PBE+U run on Eu2IrGa3 (P6_3/mmc) finished: lattice parameter a = 5.740 Å, c-axis lattice parameter = 8.791 Å; vs expt.: a = 5.678, c = 8.691 Å (293 K, Guinier X-ray powder diffraction)
HSE06@PBE run on GeSi2O6 (C222) finished: computed electronic band gap = 6.57 eV
PBEsol run on In2GaP3 (Imm2) finished: cell volume per atom = 23.5 Å3/atom
MACE-MPA-0 (machine-learned potential) run on Au2CuInSn4 (P2/m), +2.25% [100] uniaxial strain finished: cell volume per atom = 24.5 Å3/atom
MACE-MPA-0 (machine-learned potential) run on NiAs-type PtSn (P63/mmc), +1% uniaxial strain along [1-100] finished: cell volume per atom = 21.0 Å3/atom; vs expt.: unstrained PtSn (P63/mmc): volume = 19.78 Å³/atom (diffraction)
LAK run on Rh2ZnGe3 (Fmm2), in the Rh2CdGe3 lattice finished: density of states within about 0.2 eV of the Fermi energy = 0.425 states/eV per atom
vdW-DF-C09 run on Cu2Ga2S3Se (C2) finished: hole effective mass (harmonic mean over directions) = 0.297 m_0
TPSS run on Ba2SnTiO6 (P4/mmm) finished: hole effective mass (harmonic mean over directions) = 1.299 m_0